Computed values

| Formula | Space group | measured | Method | Bulk modulus B [GPa] |
|---|---|---|---|---|
| ScAu2In | Fm-3m | - | DFT-r2SCAN | 117 |
| Cu2BeSiTe4 | I-4 | - | DFT-r2SCAN | 59 |
| Ca2Rh3Ge | R-3m | - | DFT-r2SCAN | 124 |
| Na2Sr6Ir | Fm-3m | - | r2SCAN+rVV10 | 13 |
| Au2(SeO3)2(SeO4) | Cmc21 | - | r2SCAN+rVV10 | 43 |
| LaInO3 (lanthanum indate) | P63cm | - | DFT-r2SCAN | 140 |
| ErPdCu4 | F-43m | - | DFT-r2SCAN | 138 |
| NiPdF6 | R-3 | - | r2SCAN+U | 50 |
| defect chalcopyrite ZnGa2Te4 | I-4 | ZnGa2Te4 (alloy, I-42m): bulk modulus 39.8 GPa (295 K, diamond-anvil X-ray diffraction to 12.1 GPa) | r2SCAN+rVV10 | 37 |
| CeBi2O4Se | P4/mmm | - | r2SCAN+rVV10 | 111 |
| YSCl | Pmmn | - | r2SCAN+rVV10 | 31 |
| Cu7In | Fm-3m | - | DFT-r2SCAN | 142 |
| Ta4AlC2 | Cmcm | - | DFT-r2SCAN | 240 |
| rorisite (CaClF) | P4/nmm | - | DFT-r2SCAN | 56 |
| Li4V3OF11 | P1 | - | r2SCAN+U | 67 |
| Fe5(PO4)4 | P-1 | - | r2SCAN+U | 68 |
| BaAs2 | Pc | - | DFT-r2SCAN | 29 |
| LiTi4N4 | I4/m | - | DFT-r2SCAN | 187 |
| La2Pt8As | Amm2 | - | DFT-r2SCAN | 170 |
| Zn4SeS3 | R3m | - | r2SCAN+rVV10 | 78 |
| Pt3In7 | Im-3m | - | DFT-PBEsol | 105 |
| Ba3Au2O | Cmcm | - | r2SCAN+rVV10 | 35 |
| BaRuO4 | P21/c | - | DFT-r2SCAN | 49 |
| K2Nb5O9 | P4/mmm | - | DFT-r2SCAN | 197 |